First-principles data

Au3Zn in P4/mmm by r2SCAN -> volume per atom 16.6 Å³/atom; vs lab value: Au3Zn (Cmce): volume = 16.26 Å³/atom (diffraction)
Rb2ZnSiTe4 in I-42m by r2SCAN -> volume per atom 34.3 Å³/atom
Sr2AlO3H in I4mm by DD-r2SCANH -> theoretical band-gap energy 6.60 eV
KNa2Au3SbP in R3m, (0001)-plane biaxial strain: +1.6%, cell clamped out of plane by PBEsol (remark: without LO-TO splitting) -> highest Γ-point phonon frequency 326 cm^-1